How well do first-principles methods describe C10H14N8O2 (P-1)?

### Volume
| source | value | notes |
|---|---|---|
| r²SCAN+rVV10 | 8.38 Å³/atom | calculated |
| lab | 9.13 Å³/atom | 293 K, diffraction |